DFT results

Crystal & Symmetry & Case & Method & Remark & Result & measured \\
\hline
wurtzite gallium(III) antimonide & P6_3mc, #186 & ε_biax = +1% in the (0001) plane & DFT (r2SCAN) & without LO-TO splitting & top optical phonon 223 cm⁻¹ & GaSb (F-43m): highest zone-centre phonon = 226 cm⁻¹ (by Raman scattering, on a bulk sample) \\
Ag2Cu3NiSn2 & Pm & +3% uniaxial strain along [001], other dimensions held & MACE-MPA-0 (machine-learned potential) & - & energy relative to the unstrained cell 5.502 meV/atom; uniaxial stress, positive in tension 3.488 GPa & - \\